DFT results

Calculations on Mo5Ti3 in Pbam with OFR2 yield a DOS within ~0.4 eV of EF of 0.939 states/eV per atom.
Calculations on orthorhombic sodium fluoroborate with DFT (PBEsol) (remark: without LO-TO splitting) yield a highest Γ-point phonon frequency of 1086 cm⁻¹.
Calculations on KNbO3 in P4mm (+2% biaxial strain in the (110) plane) with PET-OMAD-S+D3(BJ) (machine-learned potential) yield an E(ε) − E(0) of 7.757 meV atom⁻¹ and a mean in-plane stress (negative in compression) of 4.758 GPa.
Calculations on Zr4Cu4Si3Ge in Pm with r2SCAN meta-GGA yield a mean atomic volume of 15.6 A^3/atom.
Calculations on AsIrLa in I41md (under uniaxial strain of -3% in the [100] direction) with r2SCAN meta-GGA (remark: doubtful: the average over energy may be far from the value at the Fermi level itself, and can even change the other way) yield a DOS within ~0.2 eV of EF of 0.523 states/eV per atom.
With HSE06 hybrid DFT, we obtain for K2TiBr6 (potassium hexabromotitanate) in I4/m a ΔEf of -1.66 eV/atom. In experiments on K2TiBr6 (phase not stated), the formation enthalpy is -1493 kJ/mol, or -1.719 eV/atom.
With r²SCAN+D3(BJ), we obtain for indium monotelluride-II a DOS within ~0.2 eV of EF of 0.458 states/eV per atom and a mean Fermi velocity ⟨vF⟩ of 9.906 10⁵ m/s.
With rMS-RPBEl, we obtain for Al5As5GaSb in Pmm2 (shear strain of +3% between the [100] and [010] directions) a hole effective mass (harmonic mean over directions) of 0.256 m_e, an E(ε) − E(0) of 2.060 meV atom⁻¹ and a shear stress of 0.889 GPa.
With r2SCAN meta-GGA, we obtain for CuLiS in Cmcm a mean atomic volume of 14.7 A^3/atom.
Calculations on Be2CaF8Na2 in R-3m with PBE0 yield a calculated band gap of 10.11 eV.
Calculations on ordered NaTa0.25Nb0.75N2 in P-4 with DFT (PBEsol) yield a ΔEf of -0.89 eV/atom.
Calculations on F6K2LiRh in Fm-3m with r2SCAN meta-GGA yield a strong-absorption onset (α = 10 μm⁻¹) of 5.737 eV, a reflectivity at 589 nm of 5.756 %, a real part of the complex refractive index at 589 nm of 1.631, an optical extinction coefficient at a wavelength of 589 nm of 0.000, a real part of the complex refractive index at 193 nm of 1.733 and an optical extinction coefficient at a wavelength of 193 nm of 0.496.
With HSE06 hybrid DFT, we obtain for Hg2P4PbSi in I-4 an electron effective mass m* of 0.05 m_e.
Calculations on ordered Ga0.5Al0.5P in P3m1 ((0001) plane strained biaxially by +2%) with PET-MAD-S 1.6 (machine-learned potential) yield a mean atomic volume of 21.1 A^3/atom.
With r²SCAN+SOC, we obtain for ordered Cd0.125Hg0.375Zn0.5Se in P3m1 (remark: doubtful: it includes the strain energy of another functional's geometry) a ΔEf of -0.59 eV/atom.
Calculations on CsTcCl6 in R-3m with TM yield a DOS within ~0.2 eV of EF of 1.292 states/eV per atom.
Calculations on Li4NpO5 in I4/m with BEEF-vdW yield a stiffness matrix element C44 of 61.46 GPa, a maximum local spin moment of 1.208 μ_B, a Poisson's ratio (Hill) of 0.224, a longitudinal sound velocity vl (polycrystalline) of 5.192 km s⁻¹, a transverse acoustic velocity vT in polycrystalline form of 3.097 km s⁻¹ and a Debye temperature from elastic constants of 472.8 K.
With evGW@r²SCAN, we obtain for palmierite-type barium orthovanadate ((0001)-plane biaxial strain: +2%, cell clamped out of plane) a calculated min. direct gap of 7.385 eV. Experimentally, unstrained Ba3V2O8 (R-3m) has a band gap of 3.57 eV (powder, UV-vis diffuse reflectance).
With DFT (PBEsol), we obtain for Co2NiTi in P4/mmm (under 5 GPa) a magnetic moment of 0.39 Bohr magnetons per atom.
With r2SCAN meta-GGA, we obtain for AuMgP in P63/mmc (under 12 GPa) a relative change in volume ΔV/V0 of -11.25 %.
Calculations on TaNbCo2Si4 in P-4m2 with r2SCAN meta-GGA yield a DOS within ~0.2 eV of EF of 0.732 states/eV per atom.
With Stillinger-Weber (force field), we obtain for ordered Cd0.4Zn0.6S0.2Se0.8 in R3m (remark: without LO-TO splitting) a highest Γ-point phonon frequency of 423 cm⁻¹.
Calculations on TiV5 in P-3m1 with PET-OMat-S (machine-learned potential) yield a wavenumber of the lowest-lying optical phonon at the Brillouin zone centre (negative if imaginary) of 125.1 cm⁻¹.
Calculations on Rh2S6Sr in P-31m with r2SCAN meta-GGA yield a ΔEf of -0.63 eV/atom.